Within LDA, SnIn2GeO6 [R3] (remark: doubtful: it includes the strain energy of another functional's geometry) is found to have a formation enthalpy of -1.73 eV/atom.

A sheet of SnTe4Zr (strained +1% along both in-plane axes) was studied in revPBE (remark: doubtful), where its DOS near EF (about ±0.2 eV) equals 0.347 states/eV per atom.

Li2NbO6Ta [No. 148] (+2.4% [1-100] uniaxial strain) was studied in MACE-MPA-0 (machine-learned potential), where its strain energy equals 4.223 meV per atom and its applied uniaxial stress (σ > 0 for tension) equals 5.073 GPa.

Sn2Si7C [P1] (-1.2% biaxial strain in the (001) plane) was studied in SevenNet-l3i5 (machine-learned potential) (remark: doubtful: it relaxed to a cell whose proportions differ from the given one's by over 8%), where its volume equals 20.0 Å^3/atom.

Within LDA, a sheet of Cl3Fe is found to have an electron affinity (EA) of 6.64 eV.

Within PBEsol, Fe3Co2Ni [P-3m1] (+2.25% biaxial strain in the (0001) plane, other dimensions held) is found to have a DOS near EF (about ±0.2 eV) of 1.247 states/eV per atom, a degree of spin polarisation around EF of -75.53 %, a largest on-site spin moment of 2.753 μ_B and an average of the two in-plane principal stresses (tension taken as positive) of 9.964 GPa.

Within PBE+D3(BJ), S3Se3Sn2Ti [No. 156] (under biaxial strain of -1.5% in the (0001) plane) is found to have a strain along the (0001) plane normal of 1.112 %.

O4PSc [No. 82] was studied in revPBE+D3(BJ)-ATM, where its conduction-band effective mass equals 3.09 m_e.

Within revPBE, Cs2Mg3N2S [No. 191] is found to have a hole conductivity effective mass (directional harmonic mean) of 0.438 m_e.

A sheet of HgGaSSe (+1% biaxial strain in its plane) was studied in r2SCAN, where its DOS near EF (about ±0.2 eV) equals 0.386 states/eV per atom.

CrMnSnO6 [P42nm] was studied in PBE+U, where its lattice constant a equals 4.591 Å and its lattice constant c equals 9.184 Å.

Within RPBE, PbZrO3 [P4mm] (-0.75% biaxial strain in the (001) plane) is found to have a calculated band-gap energy of 2.28 eV.

NbWTi2O8 [Immm] (+4.5% uniaxial strain along [100]) was studied in r2SCAN, where its DOS near EF (about ±0.4 eV) equals 0.612 states/eV per atom, its strain energy equals 17.48 meV per atom and its applied uniaxial stress (σ > 0 for tension) equals 11.25 GPa.

TiCo2Al [P4/mmm] was studied in PBEsol, where its volume equals 11.9 Å^3/atom.

rock salt NSc was studied in PBEsol, where its bulk modulus K equals 215 GPa. Experiment gives it a bulk modulus of 221 GPa (powder, synchrotron XRD in a diamond anvil cell to 53.9 GPa).

GaO6Sc3 [No. 146] was studied in LDA, where its calculated smallest valence-to-conduction band gap at the same k-point equals 4.396 eV.

Within PBE+D3(BJ), Ga4SSeTe2 [No. 156] is found to have a hole conductivity effective mass (directional harmonic mean) of 0.218 m_e.

Within LDA, O5SbTa [No. 107] (remark: doubtful) is found to have a hole conductivity effective mass (directional harmonic mean) of 1.450 m_e.

CoFe [No. 166] was studied in PBEsol, where its lattice constant a equals 2.481 Å, its lattice constant c equals 12.10 Å, its ρ_calc equals 8.866 g/cm³ and its mean nearest-neighbour distance equals 2.473 Å. In experiments on CoFe (phase not stated), the density is 8031 kg/m³.

A sheet of AlGaIn4Se3Te3 (strained -1.5% along both in-plane axes) was studied in PBEsol, where its conduction-band effective mass equals 0.15 m_e.

HfN6Zr5 [No. 187] was studied in r2SCAN, where its DOS near EF (about ±0.4 eV) equals 0.258 states/eV per atom.

Within HSE06@PBE, Br2Cl3F3 [No. 8] (under biaxial strain of +1.5% in the (001) plane) is found to have a calculated smallest valence-to-conduction band gap at the same k-point of 3.167 eV.

Within HSE06@PBE, NbO10Ta3 [No. 6] (under biaxial strain of -3.6% in the (010) plane, other dimensions fixed) is found to have a calculated smallest valence-to-conduction band gap at the same k-point of 4.622 eV.

HgTe [No. 216] was studied in LDA, where its volume equals 33.2 Å^3/atom. In the lab, HgTe (F-43m) shows a volume of 33.50 Å³/atom (diffraction).

Within EAM (force field), FePt [No. 221] (at the lattice parameters of CoFe) is found to have a longitudinal wave speed cL in a polycrystal of 5.411 km s⁻¹, a S-wave velocity of the polycrystalline material of 2.489 km s⁻¹ and a Debye temperature (elastic) of 371.2 K. Measurements on unstrained FePt (L1_0, P4/mmm) find a Debye temperature of 340 K (correlated Debye model).

Al4Mg3N8Zn3 [No. 5] (+3% [010] uniaxial strain) was studied in PBE+D3(BJ), where its calculated band-gap energy equals 1.87 eV.

Within LAK, siderite (CFeO3) [No. 167] is found to have a magnetic moment of 0.80 Bohr magnetons per atom.

O5Ta2 [No. 65] was studied in HSE06@PBE, where its calculated band-gap energy equals 3.97 eV. Experimentally, O5Ta2 (phase not stated) has a band gap of 4.0 eV (approximate).

PtS2 [P-3m1] (-1% biaxial strain in the (0001) plane) was studied in rVV10, where its strain energy equals 2.408 meV per atom and its average of the two in-plane principal stresses (tension taken as positive) equals -2.013 GPa.

Within r2SCAN, N4Ta3W3 [No. 99] is found to have a volume of 11.7 Å^3/atom.

HfSSe [No. 156] was studied in HSE06, where its calculated band-gap energy equals 1.25 eV.

Within PBEsol, Ba2O9SrTi3 [No. 65] (+0.8% [100] uniaxial strain) is found to have a hole conductivity effective mass (directional harmonic mean) of 1.186 m_e, a strain energy of 0.628 meV per atom and an applied uniaxial stress (σ > 0 for tension) of 2.299 GPa.